{"compound": "(11-20)-oriented rhombohedral Sr2GaSbO6 surface", "space_group": "R-3, no. 148", "method": "DFT-r2SCAN", "specific surface energy [J m-2]": 1.42}
{"compound": "K2PdP2", "space_group": "Cmcm", "method": "DFT-HSE06", "computed band-gap energy [eV]": 1.85}
{"compound": "(001)-oriented orthorhombic Ga2TiO5 surface", "space_group": "Cmcm, no. 63", "method": "DFT-r2SCAN", "specific surface energy [J m-2]": 1.09}
{"compound": "Be2TeSe", "space_group": "I-42d", "method": "r2SCAN+rVV10", "r2SCAN phonon thermal conductivity in the a direction at 300 K from Boltzmann transport theory [W/(m K)]": 44.26, "r2SCAN lattice thermal conductivity κL in the b direction at 300 K from the phonon Boltzmann equation [W/(m K)]": 44.26, "phonon thermal conductivity along the c axis at 300 K from r2SCAN Boltzmann transport calculations [W/(m K)]": 44.75, "r2SCAN BTE mean free path Λ50 at 50% thermal conductivity accumulation at 300 K [nm]": 165.0, "κL (avg., isotopically pure, 300 K, r2SCAN-BTE) [W/(m K)]": 70.44, "fractional four-phonon contribution to the inverse lifetime of heat-carrying phonons at 300 K from Boltzmann transport theory at the r2SCAN level [%]": 6.0}
{"compound": "tetragonal Ni6BeSi", "space_group": "P4/mmm, no. 123", "system": "gap: HSE06", "method": "Meep, on r2SCAN", "two-pitch best-focus delta of the mask [nm]": 7.5, "dense L/S contrast of the mask [%]": 94.7}
{"compound": "KAg2SbS4", "space_group": "I-42m", "system": "(001) surface", "method": "r2SCAN+rVV10", "specific surface energy [J m-2]": 0.31}
{"compound": "DyYFe4", "space_group": "F-43m", "method": "phonons alone in PBEsol, with the spins held in order, at 300 K", "remark": "relaxed again to a volume 9% smaller than its try's", "electron-phonon resistivity ρe-ph at T = 300 K [μΩ-cm]": 26.04, "mean free path of conduction electrons at 300 K limited by lattice vibrations alone [nm]": 4.4}
{"compound": "Cd4ZnTe5", "space_group": "I-4", "measured": "Cd0.8Zn0.2Te (alloy, F-43m): optical gap = 1.57 eV (300 K, transmission cut-on energy, optical transmission); Cd4ZnTe5 (alloy, F-43m): band gap = 1.57 eV (300 K, optical transmission cut-on)", "method": "DFT-HSE06", "computed minimum direct band gap [eV]": 1.61, "computed band gap in the presence of spin-orbit coupling [eV]": 1.30, "density [g/cm3]": 5.64, "signed distance to the hull of all other phases (positive above) [meV per atom]": 4}
{"compound": "tetragonal Ca2CoRu3Si4", "space_group": "P-4m2, no. 115", "method": "DFT-r2SCAN", "volume per atom [A^3/atom]": 16.4}
{"compound": "orthorhombic ZrSeBr", "space_group": "Pmmn, no. 59", "method": "rev-vdW-DF2", "formation enthalpy [eV per atom]": -1.42}
{"compound": "hexagonal YNi4In6", "space_group": "P-6m2, no. 187", "system": "spin-orbit: if heavy", "method": "linear response in r2SCAN", "λep (r2SCAN, with any SOC correction)": 0.40}
{"compound": "rhombohedral LuBiS3", "space_group": "R3c, no. 161", "method": "DFT-r2SCAN", "r2SCAN phonon thermal conductivity in the a direction at 300 K from Boltzmann transport theory [W/(m K)]": 2.26, "r2SCAN lattice thermal conductivity κL in the b direction at 300 K from the phonon Boltzmann equation [W/(m K)]": 2.26, "phonon thermal conductivity along the c axis at 300 K from r2SCAN Boltzmann transport calculations [W/(m K)]": 2.68, "r2SCAN BTE mean free path Λ50 at 50% thermal conductivity accumulation at 300 K [nm]": 38.7, "κL (avg., isotopically pure, 300 K, r2SCAN-BTE) [W/(m K)]": 2.40, "fractional four-phonon contribution to the inverse lifetime of heat-carrying phonons at 300 K from Boltzmann transport theory at the r2SCAN level [%]": 10.2}
{"compound": "rhombohedral MnSnF6", "space_group": "R-3, no. 148", "method": "Meep, on r2SCAN with the gap of HSE06", "extinction ratio of the wire grid at 365 nm [dB]": 0.0, "wire-grid polarizer transmittance at 365 nm [%]": 97}
{"compound": "Nb5Bi", "space_group": "Cmmm", "system": "(010) surface", "method": "DFT-r2SCAN", "E_vac − EF [eV]": 3.90}
{"compound": "monoclinic Cr2(PO4)(P2O7)", "space_group": "C2/c, no. 15", "method": "r2SCAN+U", "remark": "the magnetic order is undecided", "largest local moment [μ_B]": 2.12, "saturation magnetization [T]": 0.31, "ferromagnetic stabilization energy relative to the lowest competing magnetic order [meV per magnetic atom]": 4}
{"compound": "brownmillerite Sr2In2O5", "space_group": "Ima2, no. 46", "method": "DFT-PBEsol", "modulus of rigidity [GPa]": 43, "E [GPa]": 113}
{"compound": "tetragonal Rb2PdF5", "space_group": "P4/mmm, no. 123", "method": "DFT-r2SCAN", "density [g/cm3]": 3.97, "signed distance to the hull of all other phases (positive above) [meV per atom]": 0}
{"compound": "scheelite-type SrMoO4", "space_group": "I41/a", "measured": "highest zone-centre phonon = 886 cm⁻¹ (powder, FT-Raman)", "method": "r2SCANh", "remark": "without LO-TO splitting", "highest optical phonon frequency at Γ [1/cm]": 923}
{"compound": "Mg2CdSeS2", "space_group": "Cmc21", "system": "(010) surface", "method": "DFT-r2SCAN", "specific surface energy [J m-2]": 0.53}
{"compound": "orthorhombic LiFeSi", "space_group": "Pmmn, no. 59", "system": "ISPIN = 1", "method": "DFT-r2SCAN", "formation enthalpy [eV per atom]": -0.02}
{"compound": "rhombohedral TlLaSe2", "space_group": "R-3m, no. 166", "method": "r2SCAN+rVV10", "formation enthalpy [eV per atom]": -1.65}
{"compound": "tetragonal Ga2Se5", "space_group": "I4/m, no. 87", "method": "DFT-r2SCAN", "bulk modulus B [GPa]": 24}
{"compound": "cubic Hf4BN3", "space_group": "Pm-3m, no. 221", "method": "phonons alone in r2SCAN, at 300 K", "electron mean free path λ at 300 K (r2SCAN) [nm]": 6.9}
{"compound": "Sc3IrSi3", "space_group": "C2/m", "method": "DFT-r2SCAN", "bulk modulus B [GPa]": 128}
{"compound": "AgScSe2", "space_group": "P-3m1", "method": "r2SCANh", "net magnetization [μ_B/atom]": 0.00}
{"compound": "rhombohedral La2SeCl2", "space_group": "R-3m, no. 166", "method": "r2SCAN+D4", "modulus of rigidity [GPa]": 12, "E [GPa]": 31}
{"compound": "orthorhombic ErCoAl3", "space_group": "Pnma, no. 62", "method": "DFT-r2SCAN", "bulk modulus B [GPa]": 104}
{"compound": "monoclinic CaHg2Te3", "space_group": "Cc, no. 9", "method": "r2SCAN+rVV10", "volume per atom [A^3/atom]": 37.6}
{"compound": "tetragonal GaOF", "space_group": "P41212, no. 92", "method": "DFT-r2SCAN", "density [g/cm3]": 5.20, "signed distance to the hull of all other phases (positive above) [meV per atom]": 14, "cohesive energy [eV per atom]": 4.62}
{"compound": "Ba2Ga2O5", "space_group": "Pbca", "method": "DFT-r2SCAN", "r2SCAN lattice thermal conductivity κL in the b direction at 300 K from the phonon Boltzmann equation [W/(m K)]": 1.27, "phonon thermal conductivity along the c axis at 300 K from r2SCAN Boltzmann transport calculations [W/(m K)]": 1.71, "r2SCAN BTE mean free path Λ50 at 50% thermal conductivity accumulation at 300 K [nm]": 26.0, "κL (avg., isotopically pure, 300 K, r2SCAN-BTE) [W/(m K)]": 1.71, "fractional four-phonon contribution to the inverse lifetime of heat-carrying phonons at 300 K from Boltzmann transport theory at the r2SCAN level [%]": 10.9}
{"compound": "Y2Ni2Hg", "space_group": "Cmmm", "method": "r2SCAN, at 300 K with vibrations", "mean atomic volume at T = 300 K (r²SCAN, lattice vibrations included) [A^3/atom]": 20.17}
{"compound": "rhombohedral Zr5In2C3", "space_group": "R-3m, no. 166", "method": "DFT-r2SCAN", "density [g/cm3]": 6.90, "signed distance to the hull of all other phases (positive above) [meV per atom]": 0, "cohesive energy [eV per atom]": 6.48, "D(EF) [per eV per atom]": 0.24}